## Nb3Sb (Pm-3n), -3.6% biaxial strain in the (001) plane
DFT (r2SCAN) results
cell volume per atom: 17.5 A^3/atom
observed: unstrained Nb3Sb (Pm-3n): volume = 18.24 Å³/atom (diffraction)

## Mg6 S7 Zn1 (R-3m)
DFT (PBE) results
conduction-band effective mass: 0.41 m_0

## As2 Ga1 In2 P1 (P-4m2)
PET-MAD-S 1.6+D3(BJ) (machine-learned potential) results
lowest zone-centre optic mode frequency (negative when imaginary): 42.37 cm⁻¹

## As1 Mg2 P1 Zn1 (P3m1)
PET-OMAD-S (machine-learned potential) results
formation energy from the elements: -0.50 eV per atom

## LaIn2N3 (P-3m1)
DFT (PBE) results
elastic constant C33: 244.8 GPa
elastic constant C44: 54.72 GPa
VRH Poisson's ratio: 0.319
aggregate compressional wave velocity VP: 5.239 km s⁻¹
aggregate shear-wave velocity VS: 2.704 km s⁻¹
elastic-constant Debye temperature TD: 367.0 K

## Al1 Si1 Y1 (Cmcm)
DFT (PBEsol) results
formation energy from the elements: -0.69 eV per atom

## Ca1 Cu1 P1 (P6_3/mmc), +0.5% biaxial strain in the (0001) plane
DFT (r2SCAN) results
total energy per atom referenced to zero strain: 0.452 meV per atom
average in-plane normal stress (+ tensile, − compressive): 1.053 GPa

## Bi5 Sb1 Se1 Te8, two-dimensional crystal, -1% biaxial strain in its plane
revPBE+D3(BJ) results
VBM depth below vacuum: 5.16 eV

## La1 Si2 Zn3 (P6/mmm)
DFT (PBEsol) results
density of states within about 0.2 eV of the Fermi energy: 0.446 states/eV per atom

## Mo1 S1 Se1, two-dimensional crystal, on the lattice of GeSSe
DFT (PBE) results
remark: without LO-TO splitting
top zone-centre optical mode: 312 cm⁻¹

## Te2 W1, two-dimensional crystal
SCAN results
calculated E_gap: 1.22 eV

## Ge2 Sb2 Se2 Te3 (Cm), +1% uniaxial strain along [100]
DFT (PBEsol) results
total energy per atom referenced to zero strain: 0.439 meV per atom
uniaxial stress σ (positive in tension): 0.525 GPa

## Al1 Nb3 Pt1 Ta3 (R3), +0.75% biaxial strain in the (0001) plane
PET-OMAD-S (machine-learned potential) results
cell volume per atom: 17.1 A^3/atom

## Li3 O4 Sb1 (I4/mmm), +2.4% biaxial strain in the (001) plane
vdW-DF-cx results
calculated direct band gap: 1.550 eV

## tolbachite (CuCl2)
DFT (LDA) results
max. atomic spin moment ms: 0.000 Bohr magnetons
observed: ordered moment = 0.5 μB (monoclinic layered, for Cu, 2 K, neutron powder diffraction)

## Hf2NbCr2C5 (R3m), spins alternating (10-10) planes
DFT (PBE) results
total magnetic moment per atom: 0.00 μB per atom

## Al1 Cs1 Se1 Te1 (Fmmm), +1.5% uniaxial strain along [010]
optB88-vdW results
cell volume per atom: 34.8 A^3/atom

## VPO3 (R3m)
DFT (PBEsol) results
remark: not the ground state
crystal density: 3.475 g cm⁻³
mean nearest-neighbour distance: 1.727 Å
a: 5.397 Å
unit-cell edge length c: 7.385 Å
⟨d⟩ from the V site to its 3 NNs: 1.940 Å

## Bi1 K2 O6 Ta1 (Fm-3m), on the lattice of K2TaNbO6
DFT (r2SCAN) results
remark: doubtful: two programs disagree under PBEsol
lowest zone-centre optic mode frequency (negative when imaginary): 49.98 cm⁻¹

## Ga1 S4 V1 (Cmmm), at 2.5 GPa
DFT (PBEsol) results
relative volume change: -2.712 %

## Co1 Cu1 In3 (P3m1)
DFT (PBE) results
a: 4.486 Å
unit-cell edge length c: 5.393 Å
crystal density: 8.251 g cm⁻³
mean nearest-neighbour distance: 2.658 Å
shortest bond length from In to its first coordination sphere: 2.641 Å
longest In bond length in the first coordination shell: 3.357 Å

## Cr1 N3 Nb1 Zr1 (I4mm)
DFT (r2SCAN) results
total magnetic moment per atom: 0.00 μB per atom

## Mg3 O4 Zn1 (P4/mmm)
PW91 results
calculated direct band gap: 3.615 eV

## CdP4 (P21/c), +2.25% uniaxial strain along [001], other dimensions held
DFT (PBE) results
remark: doubtful: it includes the strain energy of another functional's geometry
total energy per atom referenced to zero strain: -5.182 meV per atom